DFT results

When ThIr2Si2 (P4/nmm) is calculated with rev-vdW-DF2, the DOS near EF (about ±0.2 eV) is 0.510 states/eV per atom.
We ran DFT-LDA on the lead titanium vanadium sulfide Pb2TiVS6 (#25) and found that its ΔEf is -0.81 eV/atom.
When BAs (P-6m2) is calculated with rev-vdW-DF2, the volume per atom is 18.3 Å³ per atom. As measured, BAs (F-43m) has a volume of 13.63 Å³/atom (diffraction).
We ran PET-OMat-S (machine-learned potential) on CaMgH4 (P21/m) (-2.25% biaxial strain in the (010) plane) and found that its min. optical phonon freq. at Γ (imag. as negative) is 105.7 cm-1.
When orthorhombic CaBr2 is calculated with r2SCAN+D4, the volume per atom is 32.4 Å³ per atom. In experiments on it, the volume is 32.74 Å³/atom (diffraction).
We ran MACE-MPA-0 (machine-learned potential) on Pt2Ni2SiGe3 (#6) (shear strain of +2.25% between the [001] and [010] directions) and found that its strain energy is 1.056 meV/atom and its tangential stress is 1.003 GPa.
We ran DFT (PBE) on Pb2TiSnO6 (Pmm2) (+1.5% biaxial strain in the (100) plane) (remark: doubtful) and found that its orientationally averaged effective hole mass (harmonic average) is 0.677 m_0.
When the hafnium titanium nitride HfTi5N6 (#12) ((010) in-plane biaxial strain of +0.8%) is calculated with PET-MAD-S 1.6 (machine-learned potential), the volume per atom is 10.0 Å³ per atom.
We ran PET-OMat-S (machine-learned potential) on the hafnium zirconium niobium oxide HfZr2NbO8 (#25) ((001) in-plane biaxial strain of +2.4%) and found that its strain energy is 20.67 meV/atom and its mean biaxial stress (tension positive) is 11.82 GPa.
When the tungsten molybdenum sulfide WMoS4 (#187) is calculated with optB88-vdW, the G_Hill is 37.90 GPa, the E_Hill is 93.48 GPa, the elastic stiffness constant C11 is 225.9 GPa, the elastic stiffness constant C12 is 56.96 GPa and the elastic stiffness constant C13 is 11.69 GPa.
We ran DFT (PBEsol) on the cadmium magnesium oxide CdMg3O4 (#6) and found that its Mg-site bond length averaged over the 4 nearest neighbours is 1.991 angstrom.
We ran SCAN on the potassium lithium niobium oxide KLiNb2O6 (#160) ((0001) in-plane biaxial strain of +0.8%) and found that its strain energy is 0.864 meV/atom and its mean biaxial stress (tension positive) is 1.268 GPa.
We ran PBE+D3(BJ) on MgAl2As2 (R-3m) and found that its bulk modulus B is 64 GPa.
We ran DFT (PBE) on a free-standing 2D crystal of niobium sulfide NbS2 and found that its DOS near EF (about ±0.4 eV) is 0.518 states/eV per atom.
When InGaN2 (Pmn21) (-1% biaxial strain in the (001) plane) is calculated with PET-OMat-S (machine-learned potential), the volume per atom is 13.6 Å³ per atom.
We ran r2SCAN meta-GGA on intermetallic PdSn (#194) and found that its min. optical phonon freq. at Γ (imag. as negative) is 105.1 cm-1.
We ran DFT (PBEsol) on SD-Li2PNO2 and found that its min. optical phonon freq. at Γ (imag. as negative) is 195.3 cm-1, its orientationally averaged electronic relative permittivity εr,∞ is 3.027 and its n_avg (long-wavelength limit, mean over directions) is 1.740.
We ran PET-MAD-S 1.6 (machine-learned potential) on the titanium tungsten niobium silicide TiW2NbSi4 (#25) (remark: doubtful: it relaxed to a cell whose proportions differ from the given one's by over 8%) and found that its volume per atom is 15.6 Å³ per atom.
We ran r2SCAN meta-GGA on intermetallic RuPd (#123) and found that its DOS near EF (about ±0.2 eV) is 1.427 states/eV per atom and its ⟨vF⟩ is 4.063 10⁵ m/s.
When SnGeSi2P4 (#82) is calculated with RPBE (remark: doubtful: it includes the strain energy of another functional's geometry), the ΔEf is 0.10 eV/atom.
When Ga2SiO5 (#58) ((010) in-plane biaxial strain of -0.5%) is calculated with HSE06@PBE, the calculated bandgap is 5.03 eV.
We ran MACE-MPA-0 (machine-learned potential) on TiNiCuAl (P4mm) (+2.4% biaxial strain in the (001) plane, other dimensions held) and found that its strain energy is 12.64 meV/atom and its mean biaxial stress (tension positive) is 5.994 GPa.
We ran DFT (PBEsol) on the copper zinc oxide CuZn3O4 (#156) and found that its ΔEf is -1.21 eV/atom.
We ran r2SCAN meta-GGA on CuAlSiSe4 (#39) (remark: doubtful: it includes the strain energy of another functional's geometry) and found that its relative energy E_rel (reference: I-4 ordering) is 118.5 meV/atom.